Calculated properties

SCAN run on spinel LiTi2O4 (Fd-3m) (remark: without LO-TO splitting) finished: ω_max(Γ) = 650 cm-1 [measured: LiTi2O4 (Fd-3m): highest zone-centre phonon = 625.4 cm⁻¹ (film, 294 K, polarised Raman scattering)]
BLYP run on CsCl-type thallium monoiodide (remark: negative for an imaginary frequency, so the structure is unstable in this method; without LO-TO splitting) finished: ω_max(Γ) = -26 cm-1 [measured: zone-centre TO phonon = 52 cm⁻¹ (CsCl type)]
PBE+D3 run on cubic boron nitride (remark: without LO-TO splitting) finished: ω_max(Γ) = 1046 cm-1 [measured: highest zone-centre phonon = 1056 cm⁻¹ (zinc blende (cubic), Raman scattering)]
r2SCAN0 run on spinel ZnFe2O4 (Fd-3m) (remark: without LO-TO splitting) finished: ω_max(Γ) = 706 cm-1 [measured: highest zone-centre phonon = 647 cm⁻¹ (spinel, 300 K, Raman spectroscopy)]
r2SCAN0 run on rock-salt SnTe (Fm-3m) (remark: negative for an imaginary frequency, so the structure is unstable in this method; without LO-TO splitting) finished: ω_max(Γ) = -71 cm-1 [measured: zone-centre TO phonon = 3.2 meV (rock salt, 4 K)]
B3LYP run on Ti2AlC MAX phase (P6_3/mmc) (remark: without LO-TO splitting) finished: ω_max(Γ) = 634 cm-1
r2SCAN+D4 run on gallium(III) antimonide (remark: without LO-TO splitting) finished: ω_max(Γ) = 227 cm-1 [measured: highest zone-centre phonon = 226 cm⁻¹ (by Raman scattering, on a bulk sample)]
PBE+U run on gadolinium orthoferrite (GdFeO3) (remark: without LO-TO splitting) finished: ω_max(Γ) = 596 cm-1 [measured: highest zone-centre phonon = 640.5 cm⁻¹ (powder, 80 K, Raman)]
PET-OMat, harmonic, on a structure that the potential relaxed and DFT didn't run on wurtzite beryllium monoxide (remark: without LO-TO splitting) finished: ω_max(Γ) = 849 cm-1 [measured: highest zone-centre phonon = 1097 cm⁻¹ (bromellite, Raman)]
DFT-LDA run on copper(II) metaarsenite (P4_2/mbc) (remark: without LO-TO splitting) finished: ω_max(Γ) = 767 cm-1 [measured: highest zone-centre phonon = 810 cm⁻¹ (micro-Raman)]
AM05 run on ilmenite cobalt titanium trioxide (remark: without LO-TO splitting) finished: ω_max(Γ) = 650 cm-1 [measured: highest zone-centre phonon = 693 cm⁻¹ (ilmenite, single crystal, 300 K, polarized Raman scattering)]
HSE06+D3 run on rock salt strontium monoselenide (Fm-3m) (remark: without LO-TO splitting) finished: ω_max(Γ) = 149 cm-1 [measured: zone-centre TO phonon = 141 cm⁻¹]